{"compound": "cubic ordered Mg₀.₅Zn₀.₅Al₂O₄", "space_group": "F4̄3m", "method": "PBE0@PBE", "computed band gap [eV]": 6.89}
{"compound": "trigonal VTiI₆", "space_group": "P3̄1m", "system": "+1% uniaxial strain along [0001], other dimensions held", "method": "PBE", "magnetic moment [μB/atom]": 0.33}
{"compound": "tetragonal In₂Pd₃LiMg₂", "space_group": "P4̄m2", "method": "PBEsol", "computed band gap [eV]": 0.00}
{"compound": "tetragonal HfO₂", "space_group": "P4₂/nmc", "system": "+3% biaxial strain in the (110) plane", "method": "PET-OMat-S (machine-learned potential)", "energy relative to the unstrained cell [meV/atom]": 21.91, "mean in-plane stress, positive in tension [GPa]": 9.552}
{"compound": "trigonal ordered In₀.₇₅Ga₀.₂₅Se₀.₇₅S₀.₂₅", "space_group": "P3m1", "system": "+1.2% biaxial strain in the (0001) plane", "method": "vdW-DF-cx", "remark": "doubtful: the gap is so narrow that the bands may be crossed or inverted", "computed smallest direct gap [eV]": 0.101}
{"compound": "anti-NiAs-type NbN", "system": "+0.5% biaxial strain in the (0001) plane", "method": "PBE", "remark": "without LO-TO splitting", "highest zone-center phonon [cm-1]": 634}
{"compound": "monoclinic Sn₃Cu₂Ag₁₀Sb", "space_group": "Pm", "system": "+0.8% uniaxial strain along [010]", "method": "PBEsol", "density of states within about 0.4 eV of the Fermi level [states/eV per atom]": 0.255, "energy relative to the unstrained cell [meV/atom]": 0.341, "uniaxial stress, positive in tension [GPa]": 0.670}
{"compound": "rhombohedral InZnScO₄", "space_group": "R3m", "system": "-2.4% uniaxial strain along [11-20], other dimensions held", "method": "r2SCAN+rVV10", "computed band gap [eV]": 2.33}
{"compound": "tetragonal MgO", "space_group": "P4₂/mnm", "system": "on the lattice of ZnO", "method": "PET-OMat-S (machine-learned potential)", "remark": "without LO-TO splitting", "highest zone-center phonon [cm-1]": 591, "experiment": "unstrained MgO (rocksalt, Fm-3m): highest zone-centre phonon = 396.5 cm⁻¹ (single crystal, 295 K, infrared reflectance)"}
{"compound": "hexagonal ordered W₀.₅Mo₀.₅SSe", "space_group": "P6̄m2", "method": "rev-vdW-DF2", "lowest optical phonon at the zone centre (negative if imaginary) [cm⁻¹]": 19.32}
{"compound": "ThNi2", "space_group": "Fd-3m", "system": "on the lattice of ThIr2", "method": "PBEsol", "density of states within about 0.2 eV of the Fermi level [states/eV per atom]": 1.326, "shear modulus (Hill average) [GPa]": 19.07, "Young's modulus (Hill average) [GPa]": 52.02, "elastic constant C11 [GPa]": 85.63, "elastic constant C12 [GPa]": 52.59, "elastic constant C44 [GPa]": 20.99}
{"compound": "Na2Pt", "space_group": "P63/mmc", "method": "LDA", "volume [Å³/atom]": 19.2}
{"compound": "zinc-blende GaP", "space_group": "F-43m", "system": "+2% biaxial strain in the (110) plane", "method": "PET-OMAD-S (machine-learned potential)", "energy relative to the unstrained cell [meV/atom]": 8.209, "mean in-plane stress, positive in tension [GPa]": 3.196}
{"compound": "cubic TlAgZrMg", "space_group": "F4̄3m", "method": "LDA", "density of states at the Fermi level [states/eV per atom]": 0.405, "mean Fermi velocity [10⁵ m/s]": 4.454}
{"compound": "MoS₂", "system": "2D form", "method": "GFN1-xTB (tight binding)", "lowest optical phonon at the zone centre (negative if imaginary) [cm⁻¹]": 242.0}
{"compound": "monoclinic TaScO₄", "space_group": "P2₁/c", "method": "SevenNet-l3i5 (machine-learned potential)", "formation energy [eV/atom]": -3.17}
{"compound": "tetragonal ordered Ga₀.₈₇₅Al₀.₁₂₅N", "space_group": "P4̄m2", "method": "PBEsol", "lowest optical phonon at the zone centre (negative if imaginary) [cm⁻¹]": 87.44, "mean electronic relative permittivity": 5.794}
{"compound": "cubic NaKGeF₆", "space_group": "F4̄3m", "system": "-1.5% biaxial strain in the (001) plane, other dimensions held", "method": "PET-MAD-S 1.6+D3(BJ) (machine-learned potential)", "energy relative to the unstrained cell [meV/atom]": 2.306, "mean in-plane stress, positive in tension [GPa]": -1.834}
{"compound": "tetragonal AgNiSi₄", "space_group": "P4/mmm", "system": "at 6 GPa", "method": "revPBE", "remark": "doubtful: it relaxed to a cell whose proportions differ from the given one's by over 8%", "density of states within about 0.2 eV of the Fermi level [states/eV per atom]": 0.405}
{"compound": "rhombohedral GaBP₂", "space_group": "R3m", "method": "PET-MAD-S 1.6 (machine-learned potential)", "shear modulus (Hill average) [GPa]": 81.06, "Young's modulus (Hill average) [GPa]": 196.7, "elastic constant C11 [GPa]": 218.7, "elastic constant C12 [GPa]": 53.23, "elastic constant C13 [GPa]": 52.53, "elastic constant C33 [GPa]": 280.6}
{"compound": "HfTiZr2Se8", "space_group": "C222", "method": "PBE", "density of states within about 0.4 eV of the Fermi level [states/eV per atom]": 0.234}
{"compound": "cubic CuNi", "space_group": "Pm3̄m", "system": "at 12 GPa", "method": "PBE", "volume [Å³/atom]": 10.7}
{"compound": "monoclinic W₃NbS₇Se", "space_group": "Cm", "system": "-2% uniaxial strain along [100]", "method": "PBE+D3(BJ)", "computed band gap [eV]": 0.00}
{"compound": "wurtzite AlSb", "system": "-3% biaxial strain in the (0001) plane", "method": "LDA", "hole mass (harmonic mean over directions) [m_e]": 0.238, "energy relative to the unstrained cell [meV/atom]": 21.53, "mean in-plane stress, positive in tension [GPa]": -4.218, "experiment": "unstrained AlSb (zincblende, F-43m): hole mass = 0.4 m_e (300 K)"}
{"compound": "orthorhombic Al₄Ag₃", "space_group": "Amm2", "method": "r2SCAN", "density [g/cm³]": 6.101, "mean distance to the nearest neighbour [Å]": 2.695, "lattice constant a [Å]": 2.984, "lattice constant b [Å]": 4.422, "lattice constant c [Å]": 17.80, "mean distance from the Al site to its first shell of neighbours [Å]": 2.888}
{"compound": "trigonal SnZrHfO₆", "space_group": "P3m1", "method": "r2SCAN", "hole mass (harmonic mean over directions) [m_e]": 0.962}
{"compound": "orthorhombic ordered PbS₀.₂₅Se₀.₂₅Te₀.₅", "space_group": "Pmm2", "system": "-1.6% biaxial strain in the (001) plane", "method": "PBE", "remark": "doubtful: the result may have an error that comes from the set-up or the analysis", "electron effective mass [m_e]": 0.13}
{"compound": "VMoGeSi3", "space_group": "Amm2", "method": "MS2", "remark": "doubtful: it includes the strain energy of another functional's geometry", "formation energy [eV/atom]": -0.28}
{"compound": "In4PAs2Sb", "space_group": "P3m1", "method": "MACE-MPA-0+D3(BJ) (machine-learned potential)", "remark": "without LO-TO splitting", "highest zone-center phonon [cm-1]": 316}
{"compound": "orthorhombic Sn₂Au₂CuAg", "space_group": "Cmcm", "system": "-1.2% biaxial strain in the (001) plane", "method": "r2SCAN", "remark": "doubtful", "energy relative to the unstrained cell [meV/atom]": 2.840}
{"compound": "trigonal ZnHgCdS₃", "space_group": "P3m1", "method": "PBE", "elastic constant C13 [GPa]": 38.26, "elastic constant C33 [GPa]": 102.3, "elastic constant C44 [GPa]": 17.39, "Poisson's ratio (Hill average)": 0.344, "longitudinal speed of sound in a polycrystal [km/s]": 3.899, "transverse speed of sound in a polycrystal [km/s]": 1.902}
{"compound": "trigonal Cd₂MgO₃", "space_group": "P3̄m1", "system": "-1% biaxial strain in the (0001) plane", "method": "PBE", "strain normal to the (0001) plane [%]": 0.773}